We ran PBEsol on Ru2Nb2C3 (C2/m) (-1% biaxial strain in the (010) plane) and found that its density of states within about 0.2 eV of the Fermi energy is 0.355 states/eV per atom, its E$_{strained}$ − E$_{unstrained}$ is 3.134 meV atom⁻¹ and its average in-plane stress (tensile positive) is -4.086 GPa. We ran MACE-MPA-0 (machine-learned potential) on tetragonal Hf$_{2}$LaNaO$_{6}$ (P4/mmm, #123) and found that its Hill-averaged shear modulus G$_{H}$ is 79.46 GPa, its E$_{Hill}$ is 206.8 GPa, its C11 is 318.4 GPa, its C12 is 79.98 GPa, its C13 is 108.8 GPa and its C33 is 331.5 GPa. When Mn2Co3Si (P63/mmc) is calculated with HSE06, the mean atomic volume is 12.9 Å^3/atom. When trigonal Cu$_{3}$Y$_{3}$SeS$_{5}$ (P31m, #157) is calculated with PET-OMat-S (machine-learned potential) (remark: without LO-TO splitting), the highest optical phonon frequency at Γ is 327 cm^-1. When VWHf2C4 (R-3m) is calculated with PBEsol, the mean atomic volume is 10.8 Å^3/atom. We ran HSE06 on monoclinic americium(II) bromide (P2$_{1}$/c, #14) and found that its magnetic moment per atom is 2.33 μ_B/atom. When rhombohedral SnSb$_{2}$Te$_{4}$ (R$\bar{3}$m, #166) (at 3 GPa) is calculated with rSCAN (remark: doubtful: the gap is so narrow that the bands may be crossed or inverted), the calculated band-gap energy is 0.04 eV. When cubic GaCoFeV (F$\bar{4}$3m, #216) (uniaxially strained by -1.6% along [001]) is calculated with PBEsol, the orbital moment of the most magnetic element is 0.009 Bohr magnetons, the E$_{strained}$ − E$_{unstrained}$ is 0.731 meV atom⁻¹ and the stress along the uniaxial loading direction (positive for tension) is -1.427 GPa. We ran PBEsol on tetragonal Pt$_{3}$Nb (I4/mmm, #139) (ε$_{biax}$ = +1.2% in the (001) plane) (remark: doubtful: the average over energy may be far from the value at the Fermi level itself, and can even change the other way) and found that its density of states within about 0.2 eV of the Fermi energy is 0.504 states/eV per atom. We ran revTPSS on AgSc3As2Te2 (P-4m2) (remark: doubtful: it includes the strain energy of another functional's geometry) and found that its formation energy from the elements is -0.77 eV per atom. When trigonal Mo$_{2}$ZrSiC$_{4}$ (P3m1, #156) (ε$_{biax}$ = +0.5% in the (11$\bar{2}$0) plane) is calculated with r²SCAN, the out-of-plane strain normal to (11$\bar{2}$0) is -0.447 %. We ran HSE12s on orthorhombic WBa$_{2}$O$_{5}$ (Pnma, #62) and found that its calculated band-gap energy is 4.46 eV. In the lab, it shows a band gap of 3.9 eV (powder, UV-vis diffuse reflectance). We ran PBEsol on cubic TiNiCoTa (F$\bar{4}$3m, #216) and found that its θ$_{D}$ from the mean sound velocity is 151.2 K. We ran r²SCAN on monoclinic cadmium metaniobate (C2/m, #12) (ε$_{biax}$ = -1.2% in the (001) plane) and found that its absorption edge at α = 10 μm⁻¹ is 4.564 eV, its 589 nm reflectivity is 14.68 %, its index of refraction n for 589 nm light is 2.242, its k at 589 nm is 0.000, its index of refraction n for 193 nm light is 2.097 and its k at 193 nm is 1.466. We ran HSE06 on monoclinic Bi$_{6}$GeTe$_{3}$Se$_{2}$ (C2/m, #12) and found that its density of states within about 0.4 eV of the Fermi energy is 0.458 states/eV per atom. When HfIrO6Sr2 (C2/m) is calculated with BEEF-vdW, the density of states within about 0.2 eV of the Fermi energy is 0.421 states/eV per atom, the near-E$_{F}$ spin polarization is -63.39 % and the maximum site-projected spin moment is 0.601 Bohr magnetons.